{"formula": "BaCaZnTe3", "sg": "Cmcm, orthorhombic", "case": "neutral Te monovacancy (5-fold site), 36-atom host supercell", "xc": "HSE06 hybrid DFT", "calculated widest band gap in the vicinity of the Fermi level [eV]": 1.879, "calculated energy separation between the highest filled and lowest empty states [eV]": 1.879}
{"formula": "Nb3Pd2 (101) surface", "sg": "I4/mmm, tetragonal", "case": "5.5 Å thick film", "xc": "r2SCAN meta-GGA", "γ_surf [J m-2]": 2.29}
{"formula": "MgCu2In", "sg": "P63/mmc", "case": "(11-20) surface, 10.9 Å film", "xc": "r2SCAN meta-GGA", "mean NN distance [Å]": 2.576, "slab thickness between the outermost nuclei [Å]": 9.251, "smallest interatomic separation [Å]": 2.458}
{"formula": "Pd3Bi3Sb", "sg": "R-3, rhombohedral", "xc": "DFT (PBEsol)", "a [Å]": 8.205, "unit-cell parameter c [Å]": 16.78}
{"formula": "skutterudite IrP3", "xc": "r2SCAN meta-GGA", "a [Å]": 8.043, "expt.": "a = 8.015 Å"}
{"formula": "WP2", "sg": "Cmc21", "case": "(100) surface, 6.3 Å film", "xc": "rev-vdW-DF2", "near-Fermi-level density of states (DOS, window half-width ≈ 0.2 eV) [states/eV per atom]": 0.633}
{"formula": "TaMoS3Se", "sg": "Pmc2_1, orthorhombic", "case": "2D sheet, 1L", "xc": "HSE06+D3(BJ)", "remark": "doubtful: it includes the strain energy of another functional's geometry", "heat of formation [eV per atom]": -0.92}
{"formula": "TiNiGe", "case": "thin (110)-oriented layer, ca. 8 Å thick, in the ordered crystal's own setting", "xc": "r2SCAN meta-GGA", "VBM depth below vacuum [eV]": 4.22}
{"formula": "Ru2IrSi3", "sg": "P4/mmm", "xc": "DFT (PBEsol)", "second-order elastic constant C33 [GPa]": 426.6, "second-order elastic constant C44 [GPa]": 110.6, "VRH Poisson's ratio": 0.383}
{"formula": "Rb2PdBr4Cl2 (101) surface", "sg": "I4/mmm, tetragonal", "case": "17.6 Å thick film", "xc": "r²SCAN+rVV10", "γ_surf [J m-2]": 0.18}
{"formula": "Ba2AgAuAs2", "sg": "P-6m2, hexagonal", "case": "neutral Ba monovacancy, 24-atom supercell, elemental reference states", "xc": "optB88-vdW", "remark": "doubtful: it includes the strain energy of another functional's geometry", "ΔEf [eV]": 4.06}
{"formula": "Cs2InCl5", "sg": "I4mm, tetragonal", "case": "Cd-on-In substitution, site fraction 1/4", "xc": "DFT (PBEsol)", "net spin magnetisation per cell [Bohr magnetons]": 0.999, "largest local spin magnetic moment μ_spin [Bohr magnetons]": 0.145}